Computed values

crystal	space group	case	experimental value	functional	remark	result
Mg$_{3}$P$_{2}$	C2/m, monoclinic	-	Mg3P2 (Ia-3): band gap 1.6 eV (approximate value)	HSE06 hybrid DFT	-	calculated smallest direct gap 2.535 eV
Hf4Se2TeS5	Cm	-	-	rVV10	-	V/N 25.0 Å3/atom
ZrVNi2Ge4	P4mm	on the lattice of ZrTiNi2Ge4	-	r2SCAN meta-GGA	-	density of states N(E) averaged over approximately E$_{F}$ ± 0.2 eV 0.527 states/eV per atom; electron spin polarization in an energy window around E$_{F}$ -25.77 %; maximum atom-resolved spin moment 1.181 μ_B
Co2PtNi2Al5	Amm2	-	-	PET-OMat-S (machine-learned potential)	without LO-TO splitting	highest optical phonon frequency at Γ 365 cm^-1
PdPt3Se8	R-3	+2.4% biaxial strain in the (0001) plane	-	v2-sregTM	-	density of states N(E) averaged over approximately E$_{F}$ ± 0.4 eV 0.656 states/eV per atom
Sr$_{5}$Cd	P4/mmm, tetragonal	-	-	SevenNet-0 (machine-learned potential)	-	lowest Γ-point phonon frequency excluding acoustic modes (imaginary reported as negative) 28.64 cm^-1
SrCuSeF	P4/nmm	+0.75% biaxial strain in the (001) plane	SrCuSeF (P4/nmm): band gap 2.8 eV (film, UV-vis-NIR optical transmission)	MS2	-	calculated smallest direct gap 1.510 eV
ordered Al$_{0.5}$Ga$_{0.5}$N	P3m1, trigonal	-	-	r2SCAN meta-GGA	-	V/N 10.9 Å3/atom
NaTaO2	P63/mmc	-	-	MACE-MPA-0 (machine-learned potential)	-	Voigt–Reuss–Hill shear modulus 106.8 GPa; isotropic Young's modulus in the Voigt–Reuss–Hill (VRH) scheme 265.2 GPa; elastic tensor component C$_{11}$ 356.1 GPa; elastic tensor component C$_{12}$ 135.9 GPa; elastic tensor component C$_{13}$ 72.50 GPa; elastic tensor component C$_{33}$ 288.1 GPa
Mg2Fe2Ge2N	C2/m	-	-	DFT (PBEsol)	-	V/N 14.1 Å3/atom
La$_{4}$PdAg$_{3}$	Pmm2, orthorhombic	(001) biaxial strain, ε = -0.75%	-	HISS+SOC	-	calculated band gap E$_{g}$ 0.00 eV
Ta$_{3}$Zr$_{2}$CN$_{4}$	P3m1, trigonal	-	-	r2SCAN meta-GGA	-	unit-cell edge length a 3.024 Å; unit-cell parameter c 14.51 Å; ρ 11.46 g/cm^3; average nearest-neighbor distance 2.235 Å
CaLa$_{2}$RhO$_{6}$	R-3, rhombohedral	-	-	MACE-MPA-0 (machine-learned potential)	-	Voigt–Reuss–Hill shear modulus 37.90 GPa; isotropic Young's modulus in the Voigt–Reuss–Hill (VRH) scheme 101.5 GPa; elastic tensor component C$_{11}$ 184.4 GPa; elastic tensor component C$_{12}$ 88.20 GPa; elastic tensor component C$_{13}$ 65.26 GPa; elastic tensor component C$_{33}$ 148.3 GPa
Ba$_{3}$SrGe$_{2}$O$_{8}$	Amm2, orthorhombic	applied [100]–[010] shear of +4.5%	-	r2SCAN meta-GGA	-	hole effective mass (harmonic mean over directions) 1.921 mₑ; energy difference ΔE with respect to the unstrained lattice 5.194 meV per atom; stress in shear 2.561 GPa
Hf$_{2}$Sn$_{3}$S$_{10}$	C2/m, monoclinic	-	-	HSE06+D3(BJ)	-	calculated band gap E$_{g}$ 1.26 eV
SrPdSn$_{2}$	Pnma, orthorhombic	-	-	DFT (PBEsol)	-	V/N 24.3 Å3/atom